Calculated properties

According to HSE06, CaMg2CdTe2Se2 [I4/mmm] has a volume of 26 Å^3/atom.
According to PBEsol, V5Ni [Cmmm] has a volume of 12 Å^3/atom.
At the r2SCAN+SOC level, As3Ir2La2PRu2 [C2] shows a volume of 19 Å^3/atom.
At the r²SCAN level, zinc blende aluminum arsenide shows a volume of 23 Å^3/atom. As measured, it has a volume of 22.67 Å³/atom (diffraction).
According to PET-OMat-S (machine-learned potential), La2Sb2Y [P4/mbm] has a volume of 32 Å^3/atom.
According to r2SCAN+SOC, HfMoNb2 [P4/mmm] has a volume of 18 Å^3/atom.
According to r2SCAN+rVV10, aluminum niobate (AlNbO4) [C2/c] has a volume of 9 Å^3/atom.
At the r2SCAN+SOC level, Al2GaIr6Zn3 [Cmmm] shows a volume of 14 Å^3/atom.
According to r²SCAN, BaMgO8SSe [R3] has a volume of 13 Å^3/atom.
According to PBEsol, Ge2SiSn2 [C2/m] has a volume of 22 Å^3/atom.
According to PET-OMat-S (machine-learned potential), AlAsGa3P2Sb [P1] has a volume of 24 Å^3/atom.
According to PET-OMat-S (machine-learned potential), dittmarite-type H2KMnO5P (remark: not the ground state) has a volume of 12 Å^3/atom.
According to SOGGA, Pd2Cu5 [C2/m] has a volume of 12 Å^3/atom.
According to PBEsol, Sc4Ru3Si [P4/mmm] has a volume of 16 Å^3/atom.
At the r²SCAN level, Cd2Pb4SSe4Te [C2] shows a volume of 28 Å^3/atom.
At the PBEsol level, CN2Nb2W [P-6m2] shows a volume of 11 Å^3/atom.
According to PET-OMat-S (machine-learned potential), Cu4S3SeSn2Te4Zn2 [Cm] has a volume of 25 Å^3/atom.
At the PBEsol level, Ru5NiPt2 [C2/m] shows a volume of 13 Å^3/atom.
At the rVV10 level, HfPtSe2Te2 [Cm] shows a volume of 27 Å^3/atom.
At the r²SCAN level, Ag3Ga3In [P63/mmc] shows a volume of 20 Å^3/atom.
According to r²SCAN, La5IrGa2 [Pbam] has a volume of 30 Å^3/atom.
At the r²SCAN level, GaSrZn [P63/mmc] shows a volume of 25 Å^3/atom.
At the PBEsol level, AgCuTi2Zr2 [P4mm] shows a volume of 18 Å^3/atom.
At the PBEsol level, Au4Cu5Ni [P4/mmm] shows a volume of 14 Å^3/atom.
At the r²SCAN level, Mg2MoSe8W [P2] shows a volume of 24 Å^3/atom.
At the PBEsol level, NiPd3Au3In2 [Cm] shows a volume of 16 Å^3/atom.
At the PBEsol level, BaSn2Te3 [Pmc21] shows a volume of 34 Å^3/atom.
At the LDA level, boron monoselenide (BSe) [P-3m1] shows a volume of 16 Å^3/atom.
At the PET-MAD-S 1.6 (machine-learned potential) level, strontium zirconate (SrZrO3) [Pnma] shows a volume of 14 Å^3/atom. As measured, it has a volume of 13.79 Å³/atom (diffraction).
At the r²SCAN level, LaNiPt4 [P6/mmm] shows a volume of 18 Å^3/atom.
According to MACE-MPA-0 (machine-learned potential), LaMgSi2 [I41/amd] has a volume of 21 Å^3/atom.
According to HSE06, AlGa3NPAs2 [Cm] has a volume of 19 Å^3/atom.